DFT results

Compound  Symmetry  Case  Functional  Volume [Å³ per atom]  measured
MgPdCu  Pnma  -  DFT-r2SCAN  14.5  -
yttrium orthovanadate  Pbcn, #60  spin-restricted  DFT-r2SCAN  12.2  YVO4 (I41/amd): volume = 13.28 Å³/atom (diffraction)
Zn10W3O16  P3  no spin  DFT-r2SCAN  12.5  -
YCo3Ti2N4  C2/m  -  DFT-r2SCAN  11.2  -
FeTi5O12  F222, #22  -  r2SCAN+U  11.4  -
MgCo3Zn2  P3m1, #156  -  DFT-r2SCAN  13.3  -
CuMn2O3  P-1, #2  -  r2SCAN+U  11.7  -
ScSiBi4  C2/m, #12  -  r2SCAN+rVV10  30.0  -
CuAgC  P-3m1, #164  -  DFT-r2SCAN  12.7  -
MgInSiN3  C2221, #20  -  DFT-r2SCAN  12.1  -
BaAg4O3  Pbcn  -  DFT-r2SCAN  17.9  -
lithium nickel oxide  I41/amd, #141  -  r2SCAN+U  8.3  -
V7O9  R3c, #161  -  r2SCAN+U  10.3  -
SnWO3  P-3  no spin  r2SCAN+rVV10  14.0  -
ZrCrGe2  C2/c, #15  spin-restricted  DFT-r2SCAN  16.6  -
ilmenite sodium niobate  -  -  DFT-PBEsol  12.8  volume = 12.83 Å³/atom (diffraction)
Ca5As8  C2/m, #12  -  DFT-r2SCAN  25.4  -
KMnP  P63/mmc, #194  -  DFT-r2SCAN  25.8  KMnP (P4/nmm): volume = 23.36 Å³/atom (diffraction)
BaVC  P4mm, #99  -  DFT-r2SCAN  26.8  -
lithium iron(III) oxide  Pmmn, #59  -  r2SCAN+U  9.1  -
Gd3O4  Pnma, #62  -  DFT-r2SCAN  14.1  -
CoPd2Se2  Ibam  -  DFT-r2SCAN  16.0  -
BiSc2Se5  C2/c, #15  -  r2SCAN+rVV10  26.3  -
Rb3Mg4Ga4NOF24  Cm  -  DFT-r2SCAN  14.4  -
SrNiC  Cmce, #64  -  DFT-r2SCAN  18.5  -
ScOs2BC2  P63/mmc, #194  -  DFT-r2SCAN  10.7  -
CuMoTe2S6  P1, #1  -  r2SCAN+rVV10  23.9  -
Au5BO4  P-42m, #111  -  DFT-r2SCAN  14.8  -
La3Nb2Ge2  Cmmm  -  DFT-r2SCAN  26.2  -
Ba2NiAs2  Ccce, #68  -  DFT-r2SCAN  28.4  -
BeTe2O3F4  Pmn21, #31  -  HSE06+D3  13.9  -
CaPb2Cd5O8  I4/mmm, #139  -  DFT-r2SCAN  14.3  -